Simulation summary

r2SCAN+rVV10 predicts that LaHfSbO5 (P21/c) has a volume of 14.1 Å³/atom. r2SCAN gives PtTi2O6 (P21/c) a volume of 10.4 Å³/atom. r2SCAN+rVV10 gives AgInO(AsO4) (#15) a volume of 13.4 Å³/atom. r2SCAN gives Ca3TiOS4 (#2) a volume of 20.4 Å³/atom. r2SCAN predicts that NaNbO3 (#63) has a volume of 11.8 Å³/atom. In experiments on NaNbO3 (Pbcm), the volume is 11.88 Å³/atom (diffraction). r2SCAN gives SrLa2ZnO5 (#14) a volume of 15.1 Å³/atom. r2SCAN+rVV10 gives LaHfSbO6 (#14) a volume of 13.3 Å³/atom. r2SCAN gives Li6LaAs3 (R3m) a volume of 18.9 Å³/atom. r2SCAN+rVV10 predicts that Bi3SbTe4Se2 (R-3m) has a volume of 32.5 Å³/atom. r2SCAN+rVV10 gives NiTiTe4 (#10) a volume of 24.4 Å³/atom. r2SCAN gives CsNa2YBi2 (#164) a volume of 36.1 Å³/atom. r2SCAN predicts that Zn2Au2O3 (#2) has a volume of 13.3 Å³/atom. r2SCAN predicts that CaC2As2 (#2) has a volume of 17.9 Å³/atom. r2SCAN predicts that Ti3CrC4 (Pm-3m) has a volume of 9.8 Å³/atom. r2SCAN+U+rVV10 predicts that Cs2MnCl6 (Fm-3m) has a volume of 28.6 Å³/atom. r2SCAN+U predicts that LiZn2CoMn2O8 (#20) has a volume of 9.7 Å³/atom. r2SCAN predicts that Zr3Nb2Sn2Ge (#46) has a volume of 20.1 Å³/atom. r2SCAN predicts that Co2Sn2Ge (#164) has a volume of 19.6 Å³/atom. r2SCAN predicts that ScIr2 (#194) has a volume of 16.5 Å³/atom. In the lab, ScIr2 (Fd-3m) shows a volume of 16.53 Å³/atom (diffraction). r2SCAN predicts that Pd2HfO5 (P2/m) (no spin) has a volume of 11.8 Å³/atom. r2SCAN+rVV10 gives TiMnOsAl (F-43m) a volume of 14.0 Å³/atom. r2SCAN gives SrPbTc2O6 (#155) a volume of 12.5 Å³/atom. r2SCAN+rVV10 predicts that Hg4Po3Te (#6) has a volume of 33.4 Å³/atom. r2SCAN+U gives Cu15Fe3Sc16Ti2O37N2 (#189) a volume of 12.4 Å³/atom. r2SCAN+U+rVV10 gives CuCrF8 (P-1) a volume of 12.6 Å³/atom. r2SCAN predicts that CdTi2Se4 (C2/m) has a volume of 22.5 Å³/atom. r2SCAN+U+rVV10 gives AgMnSbO4F2 (P-1) a volume of 11.8 Å³/atom. r2SCAN+rVV10 predicts that SrB2O3(OH)2 (#4) has a volume of 8.7 Å³/atom. r2SCAN+rVV10 gives PdGaS3 (Pnnm) a volume of 21.2 Å³/atom. r2SCAN+rVV10 predicts that Se (P-3m1) has a volume of 23.9 Å³/atom. In experiments on Se (P21/c), the volume is 28.47 Å³/atom (173 K, diffraction). r2SCAN gives ZnHfN (#129) a volume of 13.4 Å³/atom. PBEsol gives Li2FeN2 (Ibam) a volume of 9.5 Å³/atom.